r2SCAN+rVV10 predicts that Sb$_2$Te$_3$ [R$\bar{3}$m] (-3% biaxial strain parallel to (0001)) (remark: without LO-TO splitting) has a maximum zone-center phonon frequency (no LO-TO splitting) of 185 cm^-1. When unstrained Sb2Te3 (rhombohedral, R-3m) is measured, the highest zone-centre phonon is 165 cm⁻¹ (Raman spectroscopy).
PET-MAD-S 1.6 (machine-learned potential) gives Li2AuSn [F-43m] (on the lattice of Li2AuGe) a bulk modulus B$_0$ of 118 GPa.
PBEsol predicts that GeSe [P6$_3$mc] (under an applied pressure of 2 GPa) has a mean atomic volume of 26.1 Å³/atom. Measurements on GeSe (Pnma) at ambient pressure find a volume of 22.57 Å³/atom (diffraction).
LDA (VWN) gives CdSe [Fm-3m] (+2.4% uniaxial strain along [111]) (remark: doubtful) a near-Fermi-level density of states (DOS, window half-width ≈ 0.2 eV) of 0.243 states/eV per atom.
PBE predicts that LaLuAl$_2$O$_6$ [R32] has a mean atomic volume of 10.6 Å³/atom.
PBEsol predicts that CdMg$_5$Se$_6$ [P3m1] has a calculated direct gap E$_g$,dir of 1.737 eV.
PBE+D3(BJ) gives WZrS$_4$ [P$\bar{6}$m2] (+3% biaxial strain parallel to (0001)) a strain along the (0001) plane normal of -0.983 %.
BLYP gives Pt$_5$SbPb [P4/mmm] a near-Fermi-level density of states (DOS, window half-width ≈ 0.2 eV) of 0.684 states/eV per atom.
r²SCAN gives ordered W$_{0.5}$Mo$_{0.5}$N [Imm2] (+0.5% uniaxial deformation along [100]) a d$_{max}$ from Mo to its first coordination shell of 2.214 Å and a mean strain normal to the load axis of -0.110 %.
PBE+D3(BJ) predicts that a two-dimensional structure of ordered Ge$_{0.5}$Sn$_{0.5}$SSe (remark: doubtful: the gap is so narrow that the bands may be inverted) has a m$_h$* (harmonic average over directions) of 0.364 mₑ.
PBE+D3(BJ) predicts that ordered GaSe$_{0.75}$S$_{0.25}$ [P3m1] has a mean atomic volume of 23.7 Å³/atom.
LAK gives W2MoHfSi5 [Cm] a mean atomic volume of 14.8 Å³/atom.